Computed values

Calculations on a neutral Zr interstitial in ordered ZrBr2.5Cl0.5 (Amm2, no. 38) (32-atom cell) with HSE06+D3(BJ) yield a calculated E_LUMO − E_HOMO of 0.078 eV.

With GFN1-xTB (tight binding), we obtain for GeSi2 (P63/mmc, no. 194) a calculated E_LUMO − E_HOMO of 0.133 eV.

Calculations on cubic antiperovskite Ba3SnO with HSE06 yield a calculated E_LUMO − E_HOMO of 0.081 eV.

Calculations on Ga incorporated on the Hg sublattice in Ag2HgGeSe2Te2 (C2, no. 5) (1 in 4) with HSE06 yield a calculated E_LUMO − E_HOMO of 0.000 eV.

With PBEsol, we obtain for a neutral Sr interstitial in SrRuCoO6 (P312, no. 149) (27-atom cell) a calculated E_LUMO − E_HOMO of 0.000 eV.

Calculations on Ta incorporated on the Ba sublattice in SrSi2-type barium disilicide (25% Ta) with HSE06 yield a calculated E_LUMO − E_HOMO of 0.000 eV.

With PBEsol, we obtain for InGa5As6 (P-4m2, no. 115) a calculated E_LUMO − E_HOMO of 0.182 eV.

Calculations on the neutral O interstitial in In2Al3P2Sb3 (Cm, no. 8) (30-atom cell) with r2SCAN+rVV10 yield a calculated E_LUMO − E_HOMO of 0.197 eV.

Calculations on N incorporated on the O sublattice (site 1 of 3) in monoclinic double perovskite MgLa2HfO6 (1 in 24) with DD-r2SCANH yield a calculated E_LUMO − E_HOMO of 3.493 eV, a total spin magnetic moment of the cell of 1 μB and a maximum spin magnetic moment on a single atom of 0.732 μB.

Calculations on Er incorporated on the Sc sublattice in thortveitite-type scandium disilicate (1 in 8) with HSE12s yield a calculated E_LUMO − E_HOMO of 6.998 eV, a total spin magnetic moment of the cell of 3 μB and a maximum spin magnetic moment on a single atom of 2.962 μB.

Experiment gives Cu3Nb2O8 (P-1) an ordered moment of 0.89 μB (triclinic, polar helicoidal magnetic phase, powder, for Cu, 1.6 K). Calculations on Cu3Nb2O8 (P-1) with HSE06 (remark: not the ground state) yield a calculated E_LUMO − E_HOMO of 2.872 eV and a maximum spin magnetic moment on a single atom of 0.761 μB.

Calculations on In5GaP4Sb2 (Cm, no. 8) with r2SCAN+D4 yield a calculated E_LUMO − E_HOMO of 0.000 eV.

With r2SCAN, we obtain for Hg substituting for Zn in Y4ZnSe3 (Pm-3m) (1 in 4) a calculated E_LUMO − E_HOMO of 0.000 eV.

With LDA, we obtain for Sn incorporated on the Al sublattice in In7AlAs3Sb5 (P3m1, no. 156) (1 in 4) (remark: doubtful: the moment doesn't fit the electron count, so bands are partly filled on this k-mesh) a calculated E_LUMO − E_HOMO of 0.000 eV.

Calculations on Na incorporated on the Sr sublattice in SrCuSeF (P4/nmm, no. 129) (25% Na) with TPSSh yield a calculated E_LUMO − E_HOMO of 0.000 eV.

Calculations on Sn6GeSi5 (P3m1, no. 156) with PBEsol yield a calculated E_LUMO − E_HOMO of 0.000 eV.